Formula, Space group, Case, Functional, Result, lab value
tetragonal CoPt4Ni3, "I4/mmm, #139", at 3 gigapascals, PBEsol, volume 13 Å³/atom, -
ZrTe2, R-3m, -, LDA, bulk modulus 32 GPa, -
orthorhombic bismuth niobate, "Cmc21, #36", -1% uniaxial strain parallel to [010], r²SCAN, computed band gap 2.7 eV, "unstrained BiNbO4 (Pnna): band gap = 3.08 eV (powder, diffuse reflectance)"
monoclinic C2H8N4O3, "P21/c, #14", at 2 gigapascals, rVV10, lowest optical phonon at the zone centre (negative if imaginary) 63.09 cm⁻¹, -
trigonal Ga4NP2As, "P3m1, #156", "30% unlike-species pairs, P3m1 ordering", HSE06, computed band gap 0.0 eV, -
YI3, -, "sheet, on the lattice of NpI3", PBEsol, computed smallest direct gap 2.018 eV, -
monoclinic Zn2SnGeP4, "C2, #5", ordered C2 structure, HSE06, computed band gap 2.0 eV, -
wurtzite-stannite MgCu2SiS4, -, "biaxial ε∥ = +1%, (001) plane", PBEsol, "hole mass (harmonic mean over directions) 0.751 m_e; energy relative to the unstrained cell 1.516 meV/atom; mean in-plane stress, positive in tension 1.415 GPa", -
rutile MgF2, P42/mnm, -1% biaxial strain in the (001) plane, optB88-vdW, "energy relative to the unstrained cell 1.424 meV/atom; mean in-plane stress, positive in tension -2.049 GPa", -
tetragonal VFe, "P4/nmm, #129", -, LDA, net magnetic moment 0.7 μB/atom, VFe (Pm-3m): saturation moment per atom = 0.41 μB (saturation magnetisation)
Co2Pt2Ni3, C2/m, +2.4% uniaxial strain along [010], r²SCAN, net magnetic moment 1.0 μB/atom, -
hexagonal sodium aluminate, "P63/mmc, #194", constrained to the AgAlO2 lattice, WC, hole mass (harmonic mean over directions) 1.046 m_e, -